When wurtzite-derived Mg2SbN3 is calculated with GW (G0W0@r2SCAN), the theoretical band gap is 2.90 eV.

When Y2LuAlO (space group P4/mmm) is calculated with HSE, the theoretical band gap is 0.00 eV.

We ran HSE on GaAl2N3 (space group P3m1) (at 1.5 gigapascals) and found that its theoretical band gap is 4.28 eV. When GaAl2N3 (alloy, P63mc) is measured, the band gap is 4.87 eV (film, optical transmittance and reflectance).

When Ag2InSnSb2 (space group R3m) (uniaxial [0001] strain of -1.5%) is calculated with GGA-PBEsol, the theoretical band gap is 0.00 eV.